crystal & space group & system & method & remark & result & experiment \\
\hline
Zn3Y & Pm-3m & - & rev-vdW-DF2 & - & lowest optical phonon at the zone centre (negative if imaginary) 56.03 cm⁻¹ & - \\
MgLiTe$_2$ & Amm2, orthorhombic & - & DFT (LDA) & - & volume 26.1 Å³/atom & - \\
SrMg$_2$P$_2$ & I4/mmm, tetragonal & - & DFT-PBEsol & - & bulk modulus 49 GPa & - \\
ZrTi$_2$Ni$_3$Si$_3$ & P3m1, trigonal & +3% (0001) biaxial strain & LC-ωPBE & - & calculated smallest direct gap 5.658 eV & - \\
ordered Cd$_{0.5}$Hg$_{0.25}$Zn$_{0.25}$Se & Amm2, orthorhombic & - & PET-OMAD-S (machine-learned potential) & - & shear modulus (Hill average) 17.58 GPa; Young's modulus (Hill average) 47.49 GPa; Poisson's ratio (Hill average) 0.350; longitudinal speed of sound in a polycrystal 3.495 km/s; transverse speed of sound in a polycrystal 1.677 km/s; elastic Debye temperature 187.6 K & - \\
Sr$_3$BiBr$_3$ & Pm-3m, cubic & - & WC & - & calculated band gap 1.37 eV & - \\
Zr5NbC2N4 & Amm2 & - & MACE-MPA-0 (machine-learned potential) & - & energy of formation -1.00 eV/atom & - \\
Nb4Rh4SbAs3 & P-43m & - & DFT-HSE06 & - & density of states within about 0.4 eV of the Fermi level 0.735 states/eV per atom & - \\
LuScIn$_2$ & P4/mmm, tetragonal & - & DFT-PBEsol & - & calculated band gap 0.00 eV & - \\
CuNb$_2$S$_5$O & P1, triclinic & - & DFT-r2SCAN & doubtful: two programs disagree under PBEsol & shortest distance from O to its first shell of neighbours 1.848 Å & - \\
GaAl$_4$As$_4$Bi & I-4m2, tetragonal & - & PET-OMat-S (machine-learned potential) & - & elastic constant C44 43.78 GPa; Poisson's ratio (Hill average) 0.248; longitudinal speed of sound in a polycrystal 4.781 km/s; transverse speed of sound in a polycrystal 2.766 km/s; elastic Debye temperature 311.1 K & - \\
Ba$_2$ZnAsSb & P2$_1$/m, monoclinic & - & GW (G₀W₀@r²SCAN) & - & calculated band gap 1.02 eV & - \\
InYScAl & F-43m, cubic & - & DFT-PBEsol & - & density of states within about 0.2 eV of the Fermi level 0.480 states/eV per atom; mean Fermi velocity 3.350 10⁵ m/s; shear modulus (Hill average) 27.28 GPa; Young's modulus (Hill average) 72.58 GPa; elastic constant C11 80.37 GPa; elastic constant C12 66.91 GPa & - \\
Ba3V2O8 & R-3m & -1.5% biaxial strain in the (0001) plane, other dimensions held & r²SCAN+SOC & - & energy relative to the unstrained cell 3.875 meV/atom; mean in-plane stress, positive in tension -2.706 GPa & - \\
Au$_3$Zn & I4/mmm, tetragonal & - & DFT-PBEsol & - & density of states within about 0.2 eV of the Fermi level 0.309 states/eV per atom; mean Fermi velocity 10.96 10⁵ m/s; Drude plasma energy (mean over directions) 8.050 eV; Drude plasma energy (in the basal plane) 7.593 eV; Drude plasma energy (along c) 8.893 eV; resistivity times mean free path, ρλ (mean over directions) 8.976 10⁻¹⁶ Ω m² & - \\
IrPtSn$_4$ & P4/mmm, tetragonal & - & DFT-HSE06 & - & density of states within about 0.2 eV of the Fermi level 0.225 states/eV per atom & - \\
Ca$_2$BiSbO$_6$ & R-3, rhombohedral & - & DFT-PBEsol & doubtful & hole mass (harmonic mean over directions) 2.011 m_e & - \\
ordered Cd$_{0.5}$Zn$_{0.5}$S & P3m1, trigonal & - & DFT-r2SCAN & without LO-TO splitting & top optical phonon 338 cm-1 & - \\
WV$_3$C$_4$ & Amm2, orthorhombic & at the lattice parameters of WSi$_3$C$_4$ & DFT-HSE06 & - & density of states within about 0.2 eV of the Fermi level 0.480 states/eV per atom & - \\
wurtzite zinc(II) sulfide & P6$_3$mc, hexagonal & - & DFT-r2SCAN & - & volume 19.6 Å³/atom & volume 19.81 Å³/atom (diffraction) \\
La2AsTe & R-3m & +1% biaxial strain in the (11-20) plane & DFT (LDA) & without LO-TO splitting & top optical phonon 181 cm-1 & - \\
strontium pyroantimonate & Imma, orthorhombic & -1.6% (001) biaxial strain & r²SCAN+D4 & - & mean electronic relative permittivity 3.653; long-wavelength refractive index (mean over directions) 1.911 & - \\
YSc3S8 & P1 & - & DFT-HSE06 & doubtful: it includes the strain energy of another functional's geometry & energy of mixing from YS2 and ScS2 in the C2/m structure 10.62 meV/atom & - \\
NaCuC$_2$ & P4/mmm, tetragonal & - & DFT (LDA) & - & calculated band gap 1.03 eV & - \\
Al$_2$SiTe & I-42d, tetragonal & - & DFT-PBEsol & - & lowest optical phonon at the zone centre (negative if imaginary) 69.33 cm⁻¹ & - \\
TeSe$_2$ & C2/m, monoclinic & +2% [001] uniaxial strain & r²SCAN+D3(BJ) & - & lattice constant a 7.863 Å; lattice constant b 3.926 Å; lattice constant c 5.441 Å; density 5.651 g/cm³; mean distance to the nearest neighbour 2.553 Å; shortest distance from Se to its first shell of neighbours 2.407 Å & - \\
Y$_2$Fe$_2$Ga & Immm, orthorhombic & at the lattice parameters of Y$_2$Ru$_2$Ga & DFT-HSE06 & - & lowest optical phonon at the zone centre (negative if imaginary) -36.83 cm⁻¹ & - \\
BaMgPH & P63mc & -2% biaxial strain in the (0001) plane & r²SCAN+D3(BJ) & - & energy relative to the unstrained cell 6.582 meV/atom; mean in-plane stress, positive in tension -2.304 GPa & - \\
Sc$_4$C$_2$SbP & P-6m2, hexagonal & - & DFT-r2SCAN & - & volume 16.9 Å³/atom & - \\
MoPt$_2$Au$_2$ & P-3m1, trigonal & - & OFR2 & - & energy of formation -0.09 eV/atom & - \\
NiCo2Al3 & P4/mmm & - & DFT-PBEsol & without LO-TO splitting & top optical phonon 391 cm-1 & - \\
Na3InI6 & R-3 & - & DFT-PBEsol & - & elastic constant C33 26.16 GPa; elastic constant C44 7.44 GPa; highest zone-centre vibration of the computed cell 148.0 cm⁻¹; Poisson's ratio (Hill average) 0.323; longitudinal speed of sound in a polycrystal 2.194 km/s; transverse speed of sound in a polycrystal 1.121 km/s & - \\